## SnZrF₆, nanosheet, +0.5% biaxial strain in its plane
DFT (PBEsol) results
IP: 7.02 eV

## HfTi3Si4 (Pmc21)
DFT (r2SCAN) results
DOS near E_F (about ±0.4 eV): 0.353 states/eV per atom
E − E(Pm ordering): 6.520 meV per atom

## h-BN (P63/mmc), -2.4% uniaxial strain along [11-20]
rev-vdW-DF2 results
calculated energy gap: 3.54 eV
lab value: unstrained BN (hexagonal, P63/mmc): band gap = 6.4 eV (approximate)

## Pr₄Mn₂As₅ (P-3m1, #164)
DFT (PBE) results
enthalpy of formation: -1.11 eV per atom

## B2 CoGa
AM05 results
cell volume per atom: 11.5 A^3/atom
lab value: volume = 11.98 Å³/atom (diffraction)

## MgNi₂Si (P6₃/mmc, #194)
SevenNet-l3i5 (machine-learned potential) results
enthalpy of formation: -0.47 eV per atom

## ordered Mg₀.₂₅Zn₀.₇₅O (P3m1, #156), +0.5% biaxial strain in the (0001) plane
PBEsol+D3 results
cell volume per atom: 11.7 A^3/atom

## Na2Si2O5 (P4/mmm), -1% biaxial strain in the (100) plane
MACE-MPA-0+D3(BJ) (machine-learned potential) results
strain energy per atom: 0.769 meV per atom
average in-plane normal stress (+ tensile, − compressive): -1.379 GPa

## ordered Ga₀.₅Al₀.₅As (Cm, #8), +0.75% uniaxial strain along [100]
HSE06@PBE results
calculated minimum direct energy gap: 1.783 eV

## SnSSe, sheet
PW91 results
remark: doubtful
IP: 6.02 eV

## AuAgIn₆ (R-3m, #166)
DFT (PBE) results
enthalpy of formation: 0.04 eV per atom

## MgIn3 (Pm-3m)
MACE-MPA-0 (machine-learned potential) results
remark: without LO-TO splitting
highest optical phonon frequency at Γ: 156 cm⁻¹

## beta-cesium chromium trichloride
DFT (PBE) results
remark: not the ground state
largest single-site spin moment (m_max): 3.333 μ_B
lab value: CsCrCl3 (phase not stated): ordered moment = 3.2 μB (for Cr, neutron diffraction)

## ZrMoTi₂Si₄ (Pmm2, #25)
r2SCAN+rVV10 results
remark: doubtful: it includes the strain energy of another functional's geometry
enthalpy of formation: -0.43 eV per atom

## trigonal selenium, +2% biaxial strain in the (0001) plane
DFT (LDA) results
strain energy per atom: 1.636 meV per atom
average in-plane normal stress (+ tensile, − compressive): 0.809 GPa

## zirconium molybdate (ZrMo₂O₈), nanosheet, +1% biaxial strain in its plane
HSE06@PBE results
IP: 9.94 eV

## Ge3Si3N8 (R3)
RPBE results
remark: doubtful
hole effective mass (harmonic mean over directions): 1.567 m_0

## KTi₂CP (P4mm, #99), -2.25% biaxial strain in the (110) plane, other dimensions held
MACE-MPA-0 (machine-learned potential) results
remark: without LO-TO splitting
highest optical phonon frequency at Γ: 441 cm⁻¹

## HfPt6Si6 (P6/mmm), at 10 GPa
PET-OMat-S (machine-learned potential) results
cell volume per atom: 15.0 A^3/atom

## zinc selenide (ZnSe) (R3m, #160), on the lattice of ZnS
DFT (LDA) results
calculated minimum direct energy gap: 2.249 eV
lab value: unstrained ZnSe (F-43m): band gap = 2.6 eV (300 K)

## AlCu (Pm-3m, #221)
DFT (LDA) results
remark: doubtful: it includes the strain energy of another functional's geometry
relative energy E_rel (reference: P-1 structure): 82.95 meV per atom

## B1 hafnium nitride
RPBE results
DOS near E_F (about ±0.2 eV): 0.303 states/eV per atom
mean carrier speed at the Fermi energy: 10.88 10⁵ m/s

## NbSi₅C₆ (P3m1, #156)
SevenNet-0 (machine-learned potential) results
C44: 80.14 GPa
VRH Poisson's ratio: 0.290
speed of sound (longitudinal, polycrystalline): 9.412 km/s
polycrystalline shear wave velocity: 5.122 km/s
Debye characteristic temperature from elastic data: 763.0 K

## NbFe (Cmmm, #65)
DFT (PBEsol) results
remark: not the ground state
density: 8.786 g/cm^3
⟨d_NN⟩: 2.589 Å
lattice parameter a: 3.215 Å
unit-cell parameter b: 4.308 Å
c lattice constant: 4.060 Å
avg. NN distance at the Fe site (14 neighbors): 2.813 Å